{"formula": "Mn₂Hf", "sg": "P6₃/mmc, hexagonal", "xc": "DFT-r2SCAN", "remark": "doubtful", "cell volume per atom [Å^3/atom]": 14.2, "lab value": "volume 14.79 Å³/atom (diffraction)"}
{"formula": "RuTi₃", "sg": "Immm, orthorhombic", "xc": "DFT (LDA)", "cell volume per atom [Å^3/atom]": 14.7}
{"formula": "Co₂IrHf₂", "sg": "P4/mbm, tetragonal", "xc": "optB86b-vdW", "remark": "doubtful: it includes the strain energy of another functional's geometry", "formation energy per atom [eV atom⁻¹]": -0.56}
{"formula": "YMnNiGe2", "sg": "I-4m2", "case": "(100) surface, 8.0 Å film", "xc": "DFT-PBEsol", "surface formation energy [J/m²]": 1.73}
{"formula": "Al₃PdIrNiZr₃", "sg": "P6̄, hexagonal", "xc": "PET-OMat-S (machine-learned potential)", "modulus of rigidity (Hill average) [GPa]": 53.19, "modulus of elasticity (Hill average) [GPa]": 141.4, "highest zone-center phonon frequency of the computed cell [cm^-1]": 325.7, "mixing enthalpy with respect to P6̄2m Zr₃Ir₂PdAl₃ and P6̄2m Zr₃Ni₂PdAl₃ [meV atom⁻¹]": -5.713, "Poisson's ratio (Voigt–Reuss–Hill average)": 0.329, "speed of sound (longitudinal, polycrystalline) [km/s]": 5.225}
{"formula": "AgCu8", "sg": "R-3", "case": "(10-11) surface, 7.6 Å film", "xc": "DFT-r2SCAN", "surface formation energy [J/m²]": 1.82}
{"formula": "V₂Ti₂ZrN₅", "sg": "I4/mmm, tetragonal", "case": "(1 1 0) face, 6.4 Å thick", "xc": "DFT-r2SCAN", "surface formation energy [J/m²]": 1.11}
{"formula": "strontium orthovanadate", "sg": "C2, monoclinic", "case": "(1 0 0) face, 13.1 Å thick", "xc": "DFT-PBEsol", "mean nearest-neighbour distance [Å]": 1.881, "separation of the film's two opposite outermost atomic planes [Å]": 13.14, "shortest interatomic distance [Å]": 1.670}
{"formula": "PtNi3Al6", "sg": "P3m1", "xc": "DFT-PBEsol", "bulk modulus B [GPa]": 146}
{"formula": "Ni₄Sc₃Ge₂Si₂", "sg": "Immm, orthorhombic", "xc": "DFT-PBEsol", "density of states within about 0.4 eV of the Fermi energy [states/eV per atom]": 0.521, "modulus of rigidity (Hill average) [GPa]": 93.76, "modulus of elasticity (Hill average) [GPa]": 232.1, "Poisson's ratio (Voigt–Reuss–Hill average)": 0.238}
{"formula": "gadolinium molybdate", "sg": "P4̄2₁m, tetragonal", "case": "N on the O site (site 3 of 4), 1 out of 24", "xc": "RS-DDH", "remark": "doubtful", "calculated maximum gap around the Fermi energy [eV]": 3.149}
{"formula": "Co₃FeB₂", "sg": "Fmm2, orthorhombic", "xc": "DFT-r2SCAN", "cell volume per atom [Å^3/atom]": 8.7}
{"formula": "Ga₂PdRu", "sg": "Fm3̄m, cubic", "case": "(1 1 0) face, 10.7 Å thick", "xc": "BEEF-vdW", "WF [eV]": 4.95}
{"formula": "Zr₂BTe", "sg": "P6₃/mmc, hexagonal", "case": "neutral Zr vacancy, 32-atom cell, μ_i = μ_i(pure element)", "xc": "r²SCAN+SOC", "formation energy E_f [eV]": 5.27}
{"formula": "Cu₅Au", "sg": "Cmmm, orthorhombic", "case": "neutral Cu vacancy (site 1 of 3), 36-site supercell", "xc": "DFT-r2SCAN", "mean radial displacement of the defect's first coordination shell (positive outward) [Å]": -0.025, "maximum atomic displacement in the host lattice [Å]": 0.106}
{"formula": "Zn₃Hg₃SeTe₅", "sg": "Pm, monoclinic", "case": "Cd on the Hg site (site 2 of 3), 1 out of 6", "xc": "DFT-HSE06", "calculated maximum gap around the Fermi energy [eV]": 0.827, "calculated E_LUMO − E_HOMO [eV]": 0.827}
{"formula": "Co₅MnPdFe₂", "sg": "Cm, monoclinic", "xc": "DFT-PBEsol", "remark": "doubtful", "formation energy per atom [eV atom⁻¹]": 0.06}
{"formula": "YKTe₂", "sg": "R3̄m, rhombohedral", "case": "Sb on the Te site, 1 out of 14", "xc": "DFT-HSE06", "calculated maximum gap around the Fermi energy [eV]": 1.678, "calculated E_LUMO − E_HOMO [eV]": 0.000}
{"formula": "YB2C2", "sg": "I4/mcm", "case": "(101) surface, 6.4 Å film", "xc": "r²SCAN+D3(BJ)", "WF [eV]": 3.03}
{"formula": "GaIn₃Se₂S₂", "sg": "Cm, monoclinic", "case": "neutral In vacancy (next to 1 In, 2 S and 1 Se), 24-atom cell, μ_i = μ_i(pure element)", "xc": "DFT (LDA)", "remark": "doubtful: it includes the strain energy of another functional's geometry", "formation energy E_f [eV]": 3.50}
{"formula": "Ni₂Fe₂Mn", "sg": "R3̄m, rhombohedral", "case": "(0001) face, 8.0 Å thick", "xc": "DFT-r2SCAN", "magnetization M [μB per atom]": 2.29}
{"formula": "SnMnSr₄O₈", "sg": "P4/mmm, tetragonal", "case": "N on the O site (next to 1 Sn), 1 out of 16", "xc": "DFT-r2SCAN", "remark": "not the ground state", "lattice constant a [Å]": 3.947, "c lattice constant [Å]": 12.60, "mean distance between the dopant and the closest atom [Å]": 2.163, "relative change in volume per atom [%]": 1.023}
{"formula": "TiHfGe₂O₈", "sg": "Imm2, orthorhombic", "case": "neutral O vacancy (site 1 of 4), 24-atom cell, μ_i = μ_i(pure element)", "xc": "r²SCAN+D3(BJ)", "formation energy E_f [eV]": 5.04}
{"formula": "Zn₅Cu₂Rh", "sg": "C2/m, monoclinic", "xc": "DFT-r2SCAN", "lattice constant a [Å]": 5.392, "b lattice parameter [Å]": 5.392, "c lattice constant [Å]": 7.616}